Computed values

crystal & symmetry & case & functional & volume [Å³ per atom] & experimental value \\
\hline
Li2N2Zr & P-3m1, no. 164 & +1.5% uniaxial deformation along [11-20] & GGA-PBEsol & 10 & - \\
CuZnFe4O8 & R3m & - & PBE+U & 11 & - \\
CoCuNiPt & Pmmm, no. 47 & +1.5% isotropic strain within the (100) plane & EAM (force field) & 12 & - \\
SSeW & P-3m1, no. 164 & -1% isotropic strain within the (0001) plane & PBE+D3(BJ) & 18 & - \\
C2HfTa & R-3m, no. 166 & - & GGA-PBE & 12 & - \\
InS & I4/mcm, no. 140 & +0.75% uniaxial deformation along [110] & r²SCAN & 26 & unstrained InS (Pnnm): volume 23.29 Å³/atom (diffraction) \\
CuGaO2 & I4mm & at 8 GPa & PBE+D3(BJ) & 12 & CuGaO2 (R-3m) at ambient pressure: volume 11.32 Å³/atom (diffraction) \\
BeGa & P-6m2 & at 8 GPa & CHGNet 0.3.0 (machine-learned potential) & 12 & - \\
AsGa4N3 & P3m1, no. 156 & +3% uniaxial deformation along [1-100] & GFN1-xTB (tight binding) & 16 & - \\
MoSe2Te2W & P3m1, no. 156 & - & optB88-vdW & 24 & - \\
Mg2Zn & I4/mmm & - & PET-OMAD-S (machine-learned potential) & 19 & - \\
cubic AlLaO3 & - & at a pressure of 9 GPa & PBE+D4+SOC & 10 & AlLaO3 (Pm-3m) at ambient pressure: volume 11.11 Å³/atom (diffraction) \\
HfOS & P213, no. 198 & - & GGA-PBEsol & 15 & - \\
LaO8ScTa2 & Cm, no. 8 & -0.75% isotropic strain within the (001) plane & GGA-PBEsol & 13 & - \\
L12 AgPt3 & - & - & EAM (force field) & 15 & volume 14.83 Å³/atom (diffraction) \\
AgLiN2Pb & P-4m2, no. 115 & - & r²SCAN & 15 & - \\
TaW5N6 & Cm & - & PET-OMat-S (machine-learned potential) & 10 & - \\
cubic perovskite MgO3Sn & - & - & GGA-PBE & 13 & - \\
SnSi2 & I-4m2 & - & PET-OMAD-S (machine-learned potential) & 24 & - \\
AsGa3Sb2 & P3m1, no. 156 & - & BLYP+D3 & 29 & - \\
LiScO2 & P41212 & - & GGA-PBEsol & 13 & - \\
In8P5Sb3 & Pm, no. 6 & - & PET-MAD-S 1.6 (machine-learned potential) & 29 & - \\
FeSi-type RuSi & P213 & - & r²SCAN & 13 & - \\
HfN6Ti3Zr2 & Cm, no. 8 & -1.5% isotropic strain within the (001) plane & MACE-MPA-0 (machine-learned potential) & 11 & - \\
BaIn4Si3 & P4/mmm, no. 123 & +0.8% uniaxial deformation along [100] & GGA-PBE & 26 & - \\
Cd8SSeTe6 & Pmm2 & - & Stillinger-Weber (force field) & 32 & - \\
HfSe4Sn & P2/m, no. 10 & - & LDA & 24 & - \\
Ga4PAs2Sb & Amm2 & - & GFN1-xTB (tight binding) & 25 & - \\
FeMnPd6 & P4/mmm, no. 123 & +0.75% isotropic strain within the (001) plane & PET-OMat-S (machine-learned potential) & 15 & - \\
As2O3 & Pccn & - & GGA-PBEsol & 16 & As2O3 (P21/c): volume 16.34 Å³/atom (298 K, diffraction) \\
MgO3Sn2 & P4/nmm, no. 129 & - & rev-vdW-DF2 & 18 & - \\
AuIn3 & P42/mnm, no. 136 & - & LDA & 25 & - \\